DFT results

| Crystal | Symmetry | Case | expt. | Functional | Remark | Result |
|---|---|---|---|---|---|---|
| LiCa2NTe | P4/mmm | - | - | HSE12 | - | volume 20.3 Å^3/atom |
| tetragonal YC₂ | I4/mmm | uniaxial strain ∥ [110]: -1% | unstrained YC2 (I4/mmm): volume = 13.95 Å³/atom (diffraction) | N12 | - | volume 13.3 Å^3/atom |
| RbCl2F | P4/mmm | - | - | B3LYP | without LO-TO splitting | maximum zone-center phonon frequency (no LO-TO splitting) 465 cm⁻¹ |
| YTi2InC | P4/mmm | - | - | PBEsol+DMFT | - | maximum PM-phase persistent d-shell moment 0.298 μ_B; largest instantaneous d-shell moment m_inst 1.611 μ_B; quasiparticle mass enhancement 1/Z 1.322 |